{"formula": "ordered Sn0.2Si0.8", "sg": "C2", "xc": "HSE06@PBE", "calculated band gap Eg [eV]": 1.0}
{"formula": "cubic SrTiO3", "sg": "Pm-3m", "case": "starting from the Pm-3m structure", "xc": "GGA-PBE", "calculated band gap Eg [eV]": 1.9, "observed": "band gap 3.2 eV (powder, photoelectrochemical photocurrent spectrum)"}
{"formula": "CsTe2O6", "sg": "R-3m", "xc": "AM05", "calculated band gap Eg [eV]": 0.4, "observed": "band gap 1.36 eV (powder, diffuse reflectance)"}
{"formula": "Ti6ZnSn", "sg": "P-6m2", "case": "-0.5% isotropic strain within the (11-20) plane", "xc": "HSE06 hybrid DFT", "calculated band gap Eg [eV]": 0.0}
{"formula": "2H-PbI2", "sg": "P-3m1", "case": "+3% isotropic strain within the (0001) plane", "xc": "PBE0", "calculated band gap Eg [eV]": 3.5, "observed": "unstrained PbI2 (P-3m1): band gap 2.55 eV (a direct gap, at about 4 K, from the exciton series)"}
{"formula": "ordered ZnS0.5Se0.25Te0.25", "sg": "Pmm2", "case": "(010) biaxial strain, ε∥ = -3%, ε⊥ = 0", "xc": "GGA-PBEsol", "calculated band gap Eg [eV]": 1.2}
{"formula": "B20 MnSi", "case": "uniaxially strained by -1.6% along [111]", "xc": "DFT-LDA", "calculated band gap Eg [eV]": 0.0, "observed": "unstrained MnSi (P213): band gap 0 eV (a metal, no gap)"}
{"formula": "CsGeI2Br", "sg": "Pmmm", "xc": "GW (G0W0 from PBE)", "calculated band gap Eg [eV]": 2.2}
{"formula": "TiO2(B)", "sg": "C2/m", "case": "uniaxial ε_[010] = +3.6%, ε⊥ = 0", "xc": "GGA-PBE", "calculated band gap Eg [eV]": 2.6, "observed": "TiO2 (TiO2 (B), C2/m): band gap 3.0 eV (n-type)"}
{"formula": "MoZrS4", "sg": "Cmmm", "xc": "GFN1-xTB (tight binding)", "remark": "doubtful: it relaxed to a cell whose proportions differ from the given one's by over 8%", "calculated band gap Eg [eV]": 0.0}
{"formula": "CaMg2Bi2", "sg": "P-3m1", "case": "-1% uniaxial strain along [1-100]", "xc": "GW (G0W0 from PBEsol)", "calculated band gap Eg [eV]": 1.1}
{"formula": "C40 CrSi2", "sg": "P6222", "xc": "GGA-PBE", "calculated band gap Eg [eV]": 0.3, "observed": "band gap 0.35 eV (C40 hexagonal, indirect)"}